Formula, Symmetry, System, Functional, Remark, Result, expt.
GaInN₂, Pmc2₁, valence-band holes, PBEsol on HSE06 bands+SOC, -, drift mobility at 300 K (a) 200 cm²/(V s); drift mobility at 300 K (b) 52 cm²/(V s); drift mobility at 300 K (c) 43 cm²/(V s), -
ZnMgTe₂, I4̄2d, -, r2SCAN and r2SCAN+rVV10, -, refractive indices for light polarised (across c) 2.488; refractive indices for light polarised (along c) 2.501, -
IrS₂, Pnma, -, r²SCAN, -, volume 17 Å³ per atom, volume = 16.54 Å³/atom (diffraction)
Cu2CoSn3S8, R-3m, -, r²SCAN, has imaginary modes, most imaginary phonon frequency -65 cm-1, -
In₅AgSe₄S₄, P4̄2m, evaluated at temperature T = 600 K, r2SCAN+rVV10, -, lattice thermal conductivity 0.82 W/(m K); isotopically pure lattice thermal conductivity 0.82 W/(m K); lattice thermal conductivity in 100 nm grains 0.69 W/(m K); lattice thermal diffusivity 0.54 mm²/s; isochoric heat capacity 1.52 MJ/(m³ K); heat capacity weighted anharmonic linewidth percent of frequency 5.5, -
MoWTe₄, Cmm2, valence-band holes, HSE06+SOC, -, Seebeck coefficient at 600 K (doping 1e+18 per cm³) 585 μV/K; Seebeck coefficient at 600 K (doping 1e+19 per cm³) 387 μV/K; Seebeck coefficient at 600 K (doping 1e+20 per cm³) 198 μV/K; Seebeck coefficient at 600 K (doping 1e+21 per cm³) 70 μV/K, -
ZnTe, F4̄3m, evaluated at temperature T = 300 K, r2SCAN+rVV10, -, frequency below which heat is carried (50%) 33 cm-1; frequency below which heat is carried (90%) 75 cm-1, -
Ta4N5, I4/m, -, r²SCAN, -, rms displacement along one axis at 0 K (Ta) 0.027 Å; rms displacement along one axis at 0 K (N) 0.049 Å, -
In₃AgP₂Se₂, P4̄m2, -, r2SCAN+rVV10 and r2SCAN, -, elastic constant (C11) 99.6 GPa; elastic constant (C12) 33.4 GPa; elastic constant (C13) 52.2 GPa; elastic constant (C33) 81.4 GPa; elastic constant (C44) 21.9 GPa; elastic constant (C66) 13.1 GPa, -
MgSc₂Ge₂, P4/mbm, -, r²SCAN, -, plasma energy (a) 2.5 eV; plasma energy (c) 3.3 eV, -
Fe₂AsP₃, Pm, -, r²SCAN, without LO-TO splitting, highest zone-center phonon frequency 472 cm⁻¹, -
IrGeP, Pmn21, holes, HSE06+SOC, -, Seebeck coefficient at 300 K (doping 1e+18 per cm³) 333 μV/K; Seebeck coefficient at 300 K (doping 1e+19 per cm³) 167 μV/K; Seebeck coefficient at 300 K (doping 1e+20 per cm³) 102 μV/K; Seebeck coefficient at 300 K (doping 1e+21 per cm³) 66 μV/K, -